First-principles data

Crystal  Space group  System  Theory  Remark  Calculated VBM–CBM gap [eV]  observed
GaBAs2  R3m  at 5 GPa  HSE06  -  0.89  -
Y₂Si₂Se₇  C2/m  -  r2SCAN+rVV10  -  0.84  -
rhodium silver germanide (Rh₂AgGe)  P4/mmm  -  PBEsol+DMFT  -  0.00  -
beta-Ga₂O₃  -  -  r2SCAN+D3(BJ)-ATM  -  3.02  band gap = 4.9 eV (bulk)
ZrPtPdZn  Imm2  on the lattice of ZrPtNiZn  PBEsol  -  0.00  -
Cd2Zr2Zn  I4/mmm  on the lattice of Mg2Zr2Zn  PBEsol  -  0.00  -
Cd₃ZnS₂Te₂  R3m  -  HSE06  -  0.96  -
BaMg₃ intermetallic  Pmmm  -  MS-PBEl  -  0.00  -
anatase TiO₂  -  biaxial ε_∥ = -1.6%, (001) plane  PBEsol  -  2.26  unstrained TiO2 (anatase, I41/amd): band gap = 3.18 eV
BaSiN₂  I-42d  -  SCAN  -  2.58  BaSiN2 (Cmce): band gap = 4.1 eV (powder, diffuse reflectance)
Hf2Zr2S3Se5  P3m1  -1.5% biaxial strain in the (0001) plane  HSE06+D3(BJ)  -  0.53  -
indium gallium phosphide (InGa₂P₃)  C222₁  cell parameters taken from InGa₂As₃  r2SCAN+rVV10  -  0.91  -
HfAuCuAl  F-43m  -  HSE06  -  0.00  -
magnesium antimonide (Mg₃Sb₂)  P-3m1  -  HSE06  -  0.56  band gap = 0.82 eV (α, 298 K)
In₄AlP₄As  Imm2  ε_biax = +3% in the (010) plane, all other strains zero  TASK  -  1.51  -
stannite Cu2ZnSiTe4  I-42m  at 1.5 GPa  LDA  -  0.23  Cu2ZnSiTe4 (stannite, I-42m) at ambient pressure: band gap = 1.47 eV (300 K, direct)
strontium titanium aluminum oxide (Sr₃TiAl₂O₉)  P-3m1  biaxial ε_∥ = +1%, (0001) plane  HSE06  -  0.00  -
sodium hafnium nitride (NaHf₂N₃)  P-3m1  -  PBE0-1/3  -  4.30  -
PtAl₃ intermetallic  R-3m  -  HSE12s  -  0.00  -
K2MgCdBi2  P-4m2  -  vdW-DF-C09  -  0.00  -
cobalt silicide (Co₃Si₂)  R-3m  -  PBEsol+DMFT  -  0.00  -
rubidium technetium fluoride (RbTcF₆)  Fm-3m  biaxial ε_∥ = +2%, (110) plane  HSE06  doubtful  2.14  -
InBi intermetallic  P4₂/mnm  cell parameters taken from InSb  M06-2X  doubtful: the run may have ended in a false, metastable or unconverged electronic or spin state  0.99  -
RhNiAl₂ intermetallic  P4/mmm  -  vdW-DF3-opt1  -  0.00  -
strontium calcium fluoride (SrCa₂F₆)  P-31m  biaxial ε_∥ = +0.8%, (0001) plane  HISS  -  9.90  -
CsLu2F7  Cmmm  -  DD-RSH-CAM  -  12.67  -
Sc2CuAgSn2S6  Cm  -1% uniaxial strain along [100]  HSE06  -  1.41  -
magnesium cadmium zinc oxide (MgCdZn₂O₄)  P3m1  -  HSE06  -  1.91  -
PbSn₄SeTe₄  I4mm  ε_biax = +3% in the (100) plane, all other strains zero  HSE06  -  0.45  -
SrPtGa₃ intermetallic  I4mm  -  r2SCAN  -  0.00  -
calcium lithium aluminum sulfide (CaLi₂AlS₄)  I-42m  -  MS2  -  0.00  -
calcium ruthenium nitride (Ca₄RuN₄)  P-1  -  HSE06  -  0.96  -